Compound	Space group	Case	Theory	Remark	Highest phonon wavenumber at q = 0 (without LO–TO splitting) [1/cm]	measured
Ba3Zr3Sn2C2	#115	-	PET-MAD-S 1.6 (machine-learned potential)	without LO-TO splitting	608	-
rock salt TiC	#225	uniaxial [001] strain of -1%	GGA-PBEsol	without LO-TO splitting	568	-
Al3PAs2	#156	-	GGA-PBE	without LO-TO splitting	419	-
Sb2S3	#62	uniaxial [010] strain of +0.75%	CHGNet 0.3.0+D3(BJ) (machine-learned potential)	without LO-TO splitting	237	-
hexagonal LiO	#194	uniaxial [11-20] strain of +0.8%	GGA-PBE	without LO-TO splitting	799	unstrained LiO (P63/mmc): highest zone-centre phonon 790 cm⁻¹ (powder, Raman)
HfNb2O6	C222	-	PET-OMat-S (machine-learned potential)	without LO-TO splitting	895	-
KNbSe3	#160	-	GGA-PBEsol	without LO-TO splitting	257	-
δ′-LiAl3	#221	uniaxial strain ∥ [111]: +1.5%, transverse dimensions constant	DFT-LDA	without LO-TO splitting	378	-
In2CS	R3m	-	GGA-PBEsol	without LO-TO splitting	528	-
1T-TiSe2	-	-1.2% biaxial strain parallel to (0001)	PBE+D3(BJ)	without LO-TO splitting	320	-
KZnP	#194	+1% biaxial strain parallel to (0001)	GGA-PBE	without LO-TO splitting	294	-
rutile HfO2	P42/mnm	-	GGA-PBE	without LO-TO splitting	778	HfO2 (P21/c): highest zone-centre phonon 773 cm⁻¹ (Raman scattering)